Simulation summary

Tl2Cu2SnTe4 (Fmm2) | HSE06 hybrid DFT | calculated direct band gap: 0.94 eV | calculated band gap with SOC: 0.61 eV
Ga2Al4O9 (C2/m, no. 12) | HSE06 hybrid DFT | calculated direct band gap: 5.65 eV | calculated band gap with SOC: 5.55 eV | mass per unit volume: 4.48 g cm⁻³ | signed distance to the hull of all other phases (positive above): 9 meV atom⁻¹
Al2CS (I-42d, no. 122) | r2SCANh | calculated direct band gap: 2.62 eV | mass per unit volume: 2.69 g cm⁻³ | signed distance to the hull of all other phases (positive above): -21 meV atom⁻¹
LiHg2AlTe4 (Pmn21, no. 31) | HSE06 hybrid DFT | calculated direct band gap: 1.58 eV | calculated band gap with SOC: 1.28 eV
Rb3BiSe3 (P213, no. 198) | HSE06 hybrid DFT | calculated direct band gap: 2.89 eV | calculated band gap with SOC: 2.54 eV
La3AlTe6 (Cmc21, no. 36) | HSE06 hybrid DFT | calculated direct band gap: 1.92 eV | calculated band gap with SOC: 1.63 eV
Cu2MgSiSe4 (Pmn21, no. 31) | r2SCANh | calculated direct band gap: 2.06 eV | mass per unit volume: 4.68 g cm⁻³ | signed distance to the hull of all other phases (positive above): -8 meV atom⁻¹ [measured: density = 4.676 g/cm³ (orthorhombic, single crystal, calculated from X-ray cell)]
BaSm4Si3O12Se (P63, no. 173) | HSE06 hybrid DFT (remark: 4f levels left out) | calculated direct band gap: 3.60 eV | calculated band gap with SOC: 3.57 eV
Ag6SnO4(SO4) (I41/amd, no. 141) | HSE06 hybrid DFT | calculated direct band gap: 0.53 eV | calculated band gap with SOC: 0.53 eV
K3MnO4 (I-42m, no. 121) | r2SCAN meta-GGA | calculated direct band gap: 2.18 eV
delafossite AgInO2 | HSE06 hybrid DFT | calculated direct band gap: 2.53 eV | calculated band gap with SOC: 1.61 eV [measured: smallest direct gap = 3.0 eV (3-layer polytype, powder, diffuse reflectance), band gap = 2.1 eV (3-layer polytype, powder, diffuse reflectance)]
ZnSe | r2SCAN+rVV10 | calculated direct band gap: 1.88 eV [measured: band gap = 2.7 eV (bulk)]
FeGa2F9 (P-3c1, no. 165) | HSE06 hybrid DFT | calculated direct band gap: 5.47 eV | calculated band gap with SOC: 5.41 eV
SrIr2O6 (P-31m) | HSE06 hybrid DFT | calculated direct band gap: 1.37 eV
LiCaAs (Pnma, no. 62) | HSE06+D3 | calculated direct band gap: 1.61 eV | calculated band gap with SOC: 1.55 eV | mass per unit volume: 3.57 g cm⁻³ | signed distance to the hull of all other phases (positive above): -107 meV atom⁻¹
Mg3Al2N4 (C2/c, no. 15) | HSE06 hybrid DFT | calculated direct band gap: 4.13 eV | mass per unit volume: 3.14 g cm⁻³ | signed distance to the hull of all other phases (positive above): 96 meV atom⁻¹ [measured: Mg3Al2N4 (hexagonal): density = 3.05 g/cm³]
CoPSe (Pbca, no. 61) | HSE06 hybrid DFT | calculated direct band gap: 1.78 eV
wolframite-type ScTaO4 | HSE06 hybrid DFT | calculated direct band gap: 5.86 eV | calculated band gap with SOC: 5.84 eV
PdAs2O6 (P-31m) | HSE06 hybrid DFT | calculated direct band gap: 3.57 eV | mass per unit volume: 6.17 g cm⁻³ | signed distance to the hull of all other phases (positive above): -21 meV atom⁻¹
Cu2InGaTe4 (I-4, no. 82) | HSE06 hybrid DFT | calculated direct band gap: 1.21 eV | mass per unit volume: 5.86 g cm⁻³ | signed distance to the hull of all other phases (positive above): 4 meV atom⁻¹ [measured: Cu2InGaTe4 (alloy, I-42d): band gap = 1.27 eV (film, optical absorption)]
NaGdO2 (R-3m, no. 166) | HSE06 hybrid DFT | calculated direct band gap: 5.71 eV | calculated band gap with SOC: 5.57 eV
In3AsSe3 (R3m, no. 160) | r2SCANh | calculated direct band gap: 1.51 eV | calculated band gap with SOC: 1.42 eV | mass per unit volume: 5.38 g cm⁻³ | signed distance to the hull of all other phases (positive above): 3 meV atom⁻¹
CaNb2O4 (Pmma, no. 51) | HSE06 hybrid DFT | calculated direct band gap: 1.96 eV
CuSi23O48 (P1, no. 1) | r2SCAN0 | calculated direct band gap: 3.25 eV | mass per unit volume: 1.46 g cm⁻³ | signed distance to the hull of all other phases (positive above): 82 meV atom⁻¹
MgZnSeS (R3m, no. 160) | HSE06 hybrid DFT | calculated direct band gap: 2.98 eV | mass per unit volume: 3.62 g cm⁻³ | signed distance to the hull of all other phases (positive above): 22 meV atom⁻¹
Sn3O4 (P21/c, no. 14) | HSE06 hybrid DFT | calculated direct band gap: 2.76 eV | calculated band gap with SOC: 2.48 eV [measured: Sn3O4 (P21/c): band gap = 2.46 eV (powder, nanostructure, UV-vis diffuse reflectance)]
Ba2ErBiO6 (C2/m, no. 12) | HSE06 hybrid DFT (remark: 4f levels left out) | calculated direct band gap: 3.88 eV | calculated band gap with SOC: 3.85 eV
BiGeTe3 (P-31m) | HSE06 hybrid DFT | calculated direct band gap: 1.01 eV
Cd2ZnSe3 (Imm2) | r2SCANh | calculated direct band gap: 1.75 eV | mass per unit volume: 5.49 g cm⁻³ | signed distance to the hull of all other phases (positive above): 9 meV atom⁻¹ [measured: Cd2ZnSe3 (alloy, P63mc): band gap = 1.99 eV (295 K, photoluminescence)]
rhombohedral BaTiO3 | r2SCAN meta-GGA | calculated direct band gap: 3.25 eV [measured: BaTiO3 (tetragonal, P4mm): smallest direct gap = 3.05 eV (single crystal, 298 K, from k^2 extrapolation, optical absorption edge)]
Hf2GeO6 (C2/m, no. 12) | r2SCAN+U | calculated direct band gap: 3.29 eV
BaEr2Se4 (Pnma) | HSE06 hybrid DFT (remark: 4f levels left out) | calculated direct band gap: 2.10 eV | calculated band gap with SOC: 1.99 eV